Calculated properties

According to PBEsol, Sc2NiAg [P4/mmm, tetragonal] has an elastic-constant Debye temperature TD of 317.4 K.

At the HSE06 level, Al2AsPSe6Te2 [P1] shows a computed energy gap of 1.08 eV.

At the PET-OMat-S (machine-learned potential) level, Hf3Ru2Pt [P4/mmm, tetragonal] shows a VRH shear modulus G of 63.16 GPa, a Hill-averaged Young's modulus of 170.1 GPa, a stiffness matrix element C11 of 291.6 GPa, a stiffness matrix element C12 of 117.5 GPa, a stiffness matrix element C13 of 153.6 GPa and a stiffness matrix element C33 of 234.5 GPa.

At the PBEsol level, Ba3Ca [P4/mmm] shows an electron-phonon resistivity at 300 K of 84.9 uOhm cm.

According to HSE06, Li2ZnSiS2Te2 [C2, monoclinic] has a mean atomic volume of 23.4 Å3/atom.

At the r2SCAN-L level, Ir5Pt3 [P4/mmm, tetragonal] (at 7.5 GPa) shows a mean atomic volume of 14.6 Å3/atom.

According to PBEsol, BaCuSn3 [I4mm, tetragonal] has a lowest Γ-point phonon frequency excluding acoustic modes (imaginary reported as negative) of 66.61 cm⁻¹.

At the PBEsol level, Y2Tl2TeS3 [Cm] shows a bulk modulus B0 of 44 GPa.

At the PET-MAD-S 1.6 (machine-learned potential) level, monoclinic YNbO4 shows a mean atomic volume of 12.3 Å3/atom. Experiment gives it a volume of 12.22 Å³/atom (diffraction).

At the PET-OMat-S (machine-learned potential) level, HfNiAg [I4mm, tetragonal] shows an E_form of -0.26 eV per atom.

According to GFN1-xTB (tight binding), GeSi4C5 [I-4m2, tetragonal] has a mean atomic volume of 11.5 Å3/atom.

According to MACE-MPA-0+D3(BJ) (machine-learned potential), NaTaOCl4 [C2, monoclinic] (-2.4% biaxial strain in the (100) plane) has a mean atomic volume of 21.9 Å3/atom.

At the r2SCAN level, AgInSn2 [P4/mmm, tetragonal] (remark: without LO-TO splitting) shows a top zone-centre optical mode of 102 cm⁻¹.

At the PBEsol level, BaAg2TiF8 [P2/m, monoclinic] shows an E_form of -2.67 eV per atom.

According to PBEsol+D3, MgZn5S5Se [P3m1, trigonal] has an electron effective mass of 0.16 mₑ.

At the MACE-MPA-0 (machine-learned potential) level, scheelite-type CaMoO4 shows a mean atomic volume of 13.8 Å3/atom. Experiment gives it a volume of 12.98 Å³/atom (diffraction).